{"formula": "Cu4Ru5NiIr2", "sg": "No. 8", "xc": "MACE-MPA-0 (machine-learned potential)", "average volume per atom [Å^3/atom]": 13.3}
{"formula": "TeO2", "sg": "No. 43", "xc": "r2SCAN+rVV10", "average volume per atom [Å^3/atom]": 15.4, "expt.": "TeO2 (P41212): volume 14.66 Å³/atom (diffraction)"}
{"formula": "FrRb4H5", "sg": "Immm", "xc": "DFT-PBEsol", "average volume per atom [Å^3/atom]": 27.4}
{"formula": "SnPbZn2Rb4", "sg": "No. 38", "xc": "MACE-MPA-0 (machine-learned potential)", "average volume per atom [Å^3/atom]": 40.8}
{"formula": "AuInTe2", "sg": "I-42m", "xc": "DFT-PBEsol", "average volume per atom [Å^3/atom]": 33.1}
{"formula": "Pt3PdZr2Si4", "sg": "No. 21", "xc": "DFT-r2SCAN", "average volume per atom [Å^3/atom]": 16.0}
{"formula": "Sn3Ir12Ge", "sg": "No. 111", "xc": "PET-OMat-S (machine-learned potential)", "average volume per atom [Å^3/atom]": 15.7}
{"formula": "CuMgSTe", "sg": "No. 9", "xc": "DFT-PBEsol", "average volume per atom [Å^3/atom]": 22.5}
{"formula": "Nb3B4", "sg": "Immm", "xc": "PET-MAD-S 1.6 (machine-learned potential)", "average volume per atom [Å^3/atom]": 10.5, "expt.": "volume 10.97 Å³/atom (diffraction)"}
{"formula": "SnTlCaNa", "sg": "No. 216", "xc": "DFT-HSE06", "average volume per atom [Å^3/atom]": 28.1}
{"formula": "Nb2ZrHfN4", "sg": "No. 156", "xc": "PET-MAD-S 1.6 (machine-learned potential)", "average volume per atom [Å^3/atom]": 11.2}
{"formula": "MoHfN", "sg": "No. 129", "xc": "DFT-PBEsol", "average volume per atom [Å^3/atom]": 12.9}
{"formula": "Hf3P", "sg": "No. 63", "xc": "DFT-r2SCAN", "average volume per atom [Å^3/atom]": 19.1}
{"formula": "Pd2RhY3Mg3", "sg": "No. 189", "xc": "SevenNet-l3i5 (machine-learned potential)", "average volume per atom [Å^3/atom]": 21.7}
{"formula": "Zr4Si4Te2SeS", "sg": "I4mm", "xc": "PET-OMat-S (machine-learned potential)", "average volume per atom [Å^3/atom]": 20.4}
{"formula": "PbZnSi", "sg": "No. 216", "xc": "DFT-PBEsol", "average volume per atom [Å^3/atom]": 23.0}
{"formula": "WInO4", "sg": "C2/m", "xc": "PET-OMat-S (machine-learned potential)", "remark": "doubtful: it relaxed to a cell whose proportions differ from the given one's by over 8%", "average volume per atom [Å^3/atom]": 12.7}
{"formula": "RuSe2", "sg": "No. 205", "xc": "DFT-r2SCAN", "average volume per atom [Å^3/atom]": 17.7, "expt.": "volume 17.41 Å³/atom (diffraction)"}
{"formula": "BaSr3Ir4", "sg": "Pm", "xc": "DFT-PBEsol", "average volume per atom [Å^3/atom]": 27.7}
{"formula": "CdZnLi2As2", "sg": "No. 115", "xc": "DFT-HSE06", "average volume per atom [Å^3/atom]": 19.0}
{"formula": "alpha-WO3", "sg": "No. 129", "xc": "HSE12", "average volume per atom [Å^3/atom]": 13.8, "expt.": "volume 13.83 Å³/atom (diffraction)"}
{"formula": "WGe2", "sg": "No. 69", "xc": "r2SCAN+SOC", "average volume per atom [Å^3/atom]": 15.1}
{"formula": "CuAcOS", "sg": "No. 129", "xc": "MACE-MPA-0 (machine-learned potential)", "average volume per atom [Å^3/atom]": 18.7}
{"formula": "ZrPtSi2", "sg": "Cmcm", "xc": "MACE-MPA-0 (machine-learned potential)", "average volume per atom [Å^3/atom]": 16.6}